| Crystal | Symmetry | Case | experiment | Method | Remark | Result |
|---|---|---|---|---|---|---|
| O4 Sc4 Ti1 | No. 87 | cell parameters taken from Sc4TiN4 | - | GGA-PBEsol | - | phonon-limited basal-plane resistivity at 300 K 58.53 μΩ cm; phonon contribution to the c-axis resistivity at 300 K 133.2 μΩ cm; EPC constant λ 0.721; conduction-electron mean free path at 300 K 2.115 nm |
| Nb4RuMo3 | P4/mmm | - | - | PET-MAD-S 1.6 (machine-learned potential) | - | modulus of rigidity (Hill average) 70.74 GPa; Young's modulus (Voigt–Reuss–Hill average) 185.7 GPa; second-order elastic constant C11 311.1 GPa; second-order elastic constant C12 98.51 GPa; second-order elastic constant C13 90.82 GPa; second-order elastic constant C33 306.3 GPa |
| Sn2AsSe | R-3m | on the lattice of Sn2AsTe | - | HSE | without LO-TO splitting | maximum zone-center phonon frequency (no LO-TO splitting) 134 cm-1 |
| Ba2 O1 Po1 | No. 129 | - | - | PET-MAD-S 1.6 (machine-learned potential) | - | modulus of rigidity (Hill average) 23.88 GPa; Young's modulus (Voigt–Reuss–Hill average) 59.59 GPa; second-order elastic constant C11 66.02 GPa; second-order elastic constant C12 42.48 GPa; second-order elastic constant C13 14.15 GPa; second-order elastic constant C33 81.27 GPa |
| F1 La1 Te1 | No. 166 | - | - | r²SCAN | without LO-TO splitting | maximum zone-center phonon frequency (no LO-TO splitting) 354 cm-1 |
| As1 Br5 Cs2 | No. 107 | - | - | SCAN+rVV10 | - | m_h* (harmonic average over directions) 1.781 mₑ |
| Co2 Fe1 Si1 | No. 225 | - | ordered moment 2.6 μB (L2_1 full Heusler, for Fe, 300 K, XMCD at L2) | r²SCAN+SOC | - | density of states within about 0.2 eV of the Fermi energy 0.207 states/eV per atom; maximum local spin moment 3.092 μ_B; maximum absolute site-resolved orbital moment m_orb 0.038 μ_B |
| Ba2VSbO6 | Fm-3m | - | - | SCAN | - | spin polarisation in the vicinity of the Fermi level 100 %; maximum local spin moment 1.876 μ_B |
| C1 N1 Nb2 | No. 156 | - | - | MGGAC | - | density of states within about 0.2 eV of the Fermi energy 0.647 states/eV per atom |
| Pt2SSe3 | Cm | at 6 GPa | - | rVV10 | without LO-TO splitting | maximum zone-center phonon frequency (no LO-TO splitting) 298 cm-1 |
| C2 Ge1 Sc6 Si1 | No. 225 | biaxially strained by +1.6% in the (001) plane | - | HSE | without LO-TO splitting | maximum zone-center phonon frequency (no LO-TO splitting) 613 cm-1 |
| Cl1 Cs2 F3 K1 Rb1 | No. 6 | - | - | r²SCAN | - | electron band mass 0.46 mₑ |
| Mg2CdS2Se | Cmc21 | - | - | AM05 | - | volume 24.6 Å3/atom |
| Mg4 Ni1 Rh1 | No. 65 | biaxially strained by -1% in the (010) plane | - | r²SCAN | - | a-axis length 4.314 angstrom; length of lattice vector b 10.50 angstrom; lattice parameter c 4.382 angstrom; density ρ 4.329 g/cm3; average distance from each atom to its closest neighbor 2.623 angstrom; shortest center-to-vertex distance in the Rh coordination polyhedron 2.628 angstrom |
| Cu1 Se2 Y1 | No. 62 | - | - | GGA-PBEsol | - | m_h* (harmonic average over directions) 0.357 mₑ; modulus of rigidity (Hill average) 22.39 GPa; Young's modulus (Voigt–Reuss–Hill average) 59.97 GPa; isotropic aggregate V_P 4.009 km s⁻¹ |
| Ag1 Au2 C6 Li1 Na2 | No. 5 | - | - | r²SCAN | doubtful | electron band mass 0.34 mₑ |
| indium tantalate | No. 65 | [010]–[100] shear strain: +4.5% | - | r²SCAN | - | average distance from each atom to its closest neighbor 2.005 angstrom; shortest center-to-vertex distance in the In coordination polyhedron 2.120 angstrom; longest In bond length in the first coordination shell 2.227 angstrom |
| Ti2S3Se | Pm | - | - | r²SCAN+rVV10 | - | density ρ 3.745 g/cm3; average distance from each atom to its closest neighbor 2.435 angstrom; a-axis length 5.860 angstrom; length of lattice vector b 3.439 angstrom; lattice parameter c 5.961 angstrom; angle β between the conventional lattice vectors a and c 90.11 deg |
| C2 K1 Na1 Pd1 | No. 156 | - | - | HSE | - | calculated smallest direct gap 2.016 eV |
| ordered Mg0.75Hg0.25S | No. 215 | under 4 GPa | - | evGW@r²SCAN | - | calculated smallest direct gap 4.061 eV |
| Al2NP | Pmn21 | +2% biaxial strain in the (001) plane | - | r²SCAN | without LO-TO splitting | maximum zone-center phonon frequency (no LO-TO splitting) 613 cm-1 |
| Ba1 Ge1 Si1 Sr1 Zn2 | No. 156 | - | - | PET-MAD-S 1.6 (machine-learned potential) | - | modulus of rigidity (Hill average) 38.36 GPa; Young's modulus (Voigt–Reuss–Hill average) 91.73 GPa; second-order elastic constant C11 114.0 GPa; second-order elastic constant C12 19.08 GPa; second-order elastic constant C13 27.99 GPa; second-order elastic constant C33 78.15 GPa |
| Cs1 Rb1 Te1 | No. 129 | - | - | evGW0@r²SCAN | - | calculated smallest direct gap 3.274 eV |
| Ge2SSe3 | Pm | - | - | r²SCAN+D3(BJ) | - | formation energy -0.21 eV per atom |
| CsN2 | I4/mmm | - | - | r²SCAN | - | bulk resistivity × MFP, basal plane 25.45 10⁻¹⁶ Ω m²; ρ_0λ along c 12.54 10⁻¹⁶ Ω m² |
| Ag3CuIn2 | Pm | - | - | PET-OMat-S (machine-learned potential) | - | modulus of rigidity (Hill average) 20.27 GPa; Young's modulus (Voigt–Reuss–Hill average) 55.91 GPa; ν_VRH 0.379; isotropic aggregate V_P 3.362 km s⁻¹; polycrystalline transverse sound velocity 1.483 km s⁻¹; elastic Debye temperature θ_D 188.3 K |
| Co4 Fe1 | No. 166 | - | - | r²SCAN | - | density ρ 8.780 g/cm3; average distance from each atom to its closest neighbor 2.475 angstrom; a-axis length 2.495 angstrom; lattice parameter c 30.70 angstrom; avg. NN distance at the Fe site (12 neighbors) 2.518 angstrom |
| Cu1 Mg1 Sc1 Sn1 | No. 216 | cell parameters taken from MgScPdSn | - | GGA-PBEsol | doubtful | density of states within about 0.2 eV of the Fermi energy 0.380 states/eV per atom; mean carrier speed at the Fermi energy 4.557 10⁵ m/s |
| Cl2 Cs2 F4 Pt1 | No. 139 | [001] axis strained uniaxially by +1% | - | r²SCAN | - | volume 23.1 Å3/atom |
| Rh1 V1 Zr2 | No. 123 | - | - | optPBE-vdW | - | formation energy -0.37 eV per atom |
| SiGe4C | P3m1 | at 4.5 GPa | - | GGA-PBEsol | - | volume 17.8 Å3/atom |
| RbK2Br3 | P-3m1 | on the lattice of RbK2I3 | - | WC | - | calculated bandgap 3.89 eV |